Compound; Space group; Case; Theory; Remark; Electron affinity [eV]; observed
ordered Sb2Se1.5Te1.5; Pm, no. 6; two-dimensional crystal, 1-layer; DFT-LDA; doubtful; 4.46; -
GdInN2; R-3m, no. 166; (11-20) surface, 3.5 Å thick; r2SCAN meta-GGA; -; 3.17; -
ordered Sb2S1.5Se1.5; -; two-dimensional crystal; DFT-LDA; -; 4.74; -
Mo4Te7Se; -; sheet; r2SCAN meta-GGA; doubtful; 4.01; -
ordered Zr0.5Ti0.5O2; C2/m, no. 12; (110) surface, 3.6 Å thick; DFT (PBEsol); -; 3.90; -
2H-tungsten disulfide; -; two-dimensional crystal, thickness of 3 layers; optB88-vdW; -; 4.17; WS2 (R3m): electron affinity 3.62 eV (film, 1 layer, inverse photoemission with UPS)
SnPtSSe3; C2/m; sheet, 1 layer; rev-vdW-DF2; doubtful; 4.80; -
ordered InAs0.4Sb0.6; I-4m2, no. 119; (100) surface, 4.6 Å thick; DFT-LDA; -; 4.17; -
BeZnO2; I-42d, no. 122; (110) surface, 6.0 Å thick; DFT (PBEsol); -; 3.58; -
WMoSe2Te2; Cm; sheet, 2 layers; DFT-LDA; -; 4.12; -
GeSi2N4; P21/m, no. 11; (010) surface, 6.0 Å thick; DFT (PBEsol); -; 4.55; -
LiO4I; I41/a, no. 88; two-dimensional crystal, thickness of 4 layers; HSE06@PBE; -; 6.02; -
BiSbSeTe2; C2/m, no. 12; two-dimensional crystal, 1-layer; HSE06@PBE; -; 4.15; -
h-magnesium oxide; -; (10-10) surface, 18.3 Å thick; HSE06 hybrid DFT; -; 1.85; MgO (Fm-3m): electron affinity 1 eV
GaAlN2; -; (100) film, about 10 Å thick ({11-20} on the underlying hexagonal axes), with Sb for the outermost Al; DFT (PBEsol); -; 2.90; -
In4AlP2As3; I-4m2; (100) surface, 8.4 Å film; DFT (PBEsol); -; 3.99; -
Pb3HgSeTe3; Amm2; (010) surface, 6.1 Å film; rSCAN; -; 4.00; -
In3Al2GaS6; -; two-dimensional crystal; HSE06 hybrid DFT; doubtful; 4.36; -
ordered Ga0.2Al0.8As; Imm2, no. 44; (100) surface, 4.1 Å thick; DFT (PBE); -; 3.65; -
SnSi3CGe3; Cm, no. 8; (010) surface, 3.8 Å thick; DFT (PBEsol); -; 4.30; -
BiCuSeO; P4/nmm, no. 129; (100) surface, 7.7 Å thick; HSE06 hybrid DFT; -; 3.37; -
β-MgCl2; P-3m1; sheet, 1 layer; DFT-LDA; -; 2.61; -
Ge2CO2; I-4m2, no. 119; two-dimensional crystal, thickness of 5 layers; SCAN; -; 5.81; -
orthorhombic ZnSb; Pbca; (010) surface, 11.5 Å film; DFT (PBEsol); -; 4.06; -